Experiment gives SrClF (P4/nmm) a bulk modulus of 53.7 GPa. When PbFCl-type SrClF is calculated with revPBE, the compression modulus is 40 GPa.
As measured, Fe2TiO4 (spinel (low-pressure phase), Fd-3m) has a bulk modulus of 144 GPa (powder, 300 K, equation-of-state fit to XRD volumes). We ran DFT-LDA on inverse spinel Fe2TiO4 [Imma] and found that its compression modulus is 173 GPa.
In the lab, TiB2 (P6/mmm) shows a bulk modulus of 260 GPa (powder, high-pressure X-ray diffraction). When AlB2-type TiB2 is calculated with vdW-DF-cx, the compression modulus is 259 GPa.
Measurements on EuPO4 (P21/c) find a bulk modulus of 127 GPa (polycrystal). We ran revPBE, Reuss's bound, as under hydrostatic pressure on monoclinic EuPO4 and found that its compression modulus is 76 GPa.
In experiments on AlO(OH) (Pmn21), the bulk modulus is 162.9 GPa (single crystal, Brillouin scattering). When AlO(OH) [Pmn21] is calculated with DFT (PBEsol), the compression modulus is 177 GPa.
Experiment gives Bi12GeO20 (I23) a bulk modulus of 63.3 GPa. We ran r2SCAN+D3 on Bi12GeO20 [I23] and found that its compression modulus is 67 GPa.
When SrCl2 (Fm-3m) is measured, the bulk modulus is 36.81 GPa (fluorite, 298 K, adiabatic, from single-crystal constants, Brillouin scattering elastic constants). When cubic SrCl2 is calculated with r2SCAN+D3, the compression modulus is 39 GPa.
We ran r2SCAN+U, Reuss's bound at 300 K on LiCrGe2O6 pyroxene and found that its compression modulus is 104 GPa.
In experiments on Ca (Fm-3m), the bulk modulus is 16.8 GPa (compressibility). We ran PBE+D3 on fcc Ca [Fm-3m] and found that its compression modulus is 18 GPa.
Experimentally, CaAl2 (Fd-3m) has a bulk modulus of 47 GPa. We ran AM05 on cubic Laves phase CaAl2 and found that its compression modulus is 61 GPa.
We ran r2SCAN meta-GGA on colquiriite LiCaAlF6 and found that its compression modulus is 75 GPa.
When MnF2 (P42/mnm) is measured, the bulk modulus is 89.81 GPa (rutile, 298 K, adiabatic, Hill average from single-crystal elastic constants, ultrasonic pulse). We ran r2SCANh on rutile MnF2 and found that its compression modulus is 99 GPa.
Experimentally, V2O3 (R-3c) has a bulk modulus of 170.4 GPa (α-Al2O3 type (trigonal), single crystal, 298 K, adiabatic, Hill average, ultrasonic pulse). When corundum-type V2O3 [R-3c] is calculated with HSE06+D3, the compression modulus is 238 GPa.
When chalcopyrite CdSnAs2 is calculated with r2SCAN meta-GGA, the compression modulus is 55 GPa.
Measurements on Y2O3 (Ia-3) find a bulk modulus of 147 GPa (C-type cubic bixbyite, powder, high-pressure XRD). We ran DFT (PBE) on cubic Y2O3 [Ia-3] and found that its compression modulus is 138 GPa.
Experimentally, CsSCN (Pnma) has a bulk modulus of 13.2 GPa (adiabatic). When CsSCN [Pnma] is calculated with MS2, the compression modulus is 12 GPa.